Calculations on rhombohedral Hg3UO6 (mercury uranium oxide) (R-3) with HSE06 yield a calculated band-gap energy of 3.48 eV.

Calculations on tetragonal FePd intermetallic (P4/mmm) with r2SCAN yield a G of 50 GPa and a Young's modulus of elasticity of 136 GPa.

Calculations on monoclinic Po3Se4 (C2/c) with r2SCAN+rVV10 yield a G of 13 GPa and a Young's modulus of elasticity of 34 GPa.

Calculations on orthorhombic Ca2MgPd2 intermetallic (Immm) with r2SCAN yield an enthalpy of formation of -0.66 eV per atom.

With r2SCAN, we obtain for Nb4SiSb2 (I4/mcm) a G of 81 GPa and a Young's modulus of elasticity of 202 GPa.

With r2SCAN, we obtain for AlBS3 (Cc) an average volume per atom of 19.6 Å³ per atom.

With r2SCAN, for the best-conducting or the mean polarisation, we obtain for hexagonal Li2PtIn intermetallic (P63/mmc) a ħω_p of the lowest plasmon (most conductive polarisation or polarisation average) of 7.37 eV.

Calculations on trigonal AgBiSnS3 (silver bismuth tin sulfide) (P3m1) with r2SCAN+rVV10 yield a total magnetic moment per atom of 0.00 μB per atom.

With HSE06, we obtain for monoclinic CaBeB2O5 (C2) a calculated band-gap energy of 7.13 eV.

Calculations on monoclinic Na2ScAlS4 (sodium scandium aluminum sulfide) (P2/m) with r2SCAN yield a crystal density of 2.69 g cm⁻³ and a cohesive energy (E_coh) of 4.37 eV per atom.

With r2SCAN, we obtain for the (11-2) surface of K4MgS3 (C2/m) a surface formation energy of 0.30 J/m^2.

Calculations on wurtzite ZnS (P63mc) with r2SCAN+rVV10 yield an average volume per atom of 19.4 Å³ per atom. Measurements on it find a volume of 19.81 Å³/atom (diffraction).